Within PET-OMAD-S+D3(BJ) (machine-learned potential), monoclinic GaAlO3 (+6.75% shear deformation between [001] and [010]) is found to have an E_strain of 8.277 meV per atom and a shear stress component of 3.907 GPa. Within DFT (PBE), Ba2TiTaO6 in P4/mmm (with the lattice vectors of Ba2HfTaO6) is found to have a N(E) within ~0.2 eV of E_F of 0.266 states/eV per atom, a spin polarization near E_F of 25.96 % and a largest on-site spin moment of 0.450 μ_B. Ba2ZrRuO6 in P4/mmm was studied in SevenNet-0 (machine-learned potential), where its bulk modulus B_0 equals 149 GPa. A15 V3Ir was studied in DFT (PBE), where its mass per unit volume equals 10.47 g/cm3, its average nearest-neighbor distance equals 2.462 Å, its a-axis lattice constant equals 4.783 Å and its mean Ir-site bond distance (CN = 12) equals 2.674 Å. In experiments on it, a = 4.788 Å (A15). rutile SnO2 in P42/mnm (at 5 GPa) was studied in DFT (PBEsol), where its cell volume per atom equals 11.9 Å3/atom. In experiments on SnO2 (P42/mnm) at ambient pressure, the volume is 11.92 Å³/atom (diffraction). Within optB88-vdW, Zr2TiSiO8 in Cmmm is found to have a calculated VBM–CBM gap of 1.57 eV. Within PET-OMAD-S (machine-learned potential), ordered Ge0.25Si0.75O2 in Cmmm ((001) plane strained biaxially by -0.8%) is found to have a cell volume per atom of 8.1 Å3/atom. Pb3ZrTi2O9 in Cmmm was studied in r2SCAN meta-GGA, where its longest Pb bond length in the first coordination shell equals 3.054 Å. Within DFT (PBE), TaV2MoO6 in R3 (remark: doubtful) is found to have a largest on-site spin moment of 1.895 μ_B. Al4N3P in P3m1 was studied in r2SCAN+D3(BJ) (remark: doubtful: the cell may not be fully relaxed), where its cell parameter along the c axis equals 33.26 Å and its mass per unit volume equals 2.150 g/cm3. Hg2MgZn3Se6 in Cm was studied in DFT (PBE), where its hole effective mass (harmonic mean over directions) equals 0.166 m0 and its total energy with respect to the P1 configuration with 50% unlike-atom pairs equals -0.038 meV per atom. A freestanding sheet of ZnWO4 (+2% in-plane biaxial strain) was studied in DFT (PBEsol), where its E_strain equals 6.105 meV per atom and its avg. in-plane σ_2D (tension > 0) equals 3.201 N/m. Cs in Im-3m was studied in DFT (PBEsol), where its cell volume per atom equals 108.6 Å3/atom. In experiments on it, the volume is 111.66 Å³/atom (78 K, diffraction). ZrSiO4 in Cmmm was studied in PET-OMAD-S+D3(BJ) (machine-learned potential), where its cell volume per atom equals 10.1 Å3/atom. In the lab, ZrSiO4 (I41/amd) shows a volume of 10.93 Å³/atom (diffraction). Within rev-vdW-DF2, InGa2As3 in Imm2 is found to have a heat of formation of -0.26 eV per atom. Within DFT (PBEsol), ordered In0.2Ga0.8As0.2Sb0.8 in R3m ((0001) plane strained biaxially by -2%) is found to have a N(E) within ~0.2 eV of E_F of 0.066 states/eV per atom, an E_strain of 8.375 meV per atom and an average in-plane stress (tensile positive) of -2.316 GPa.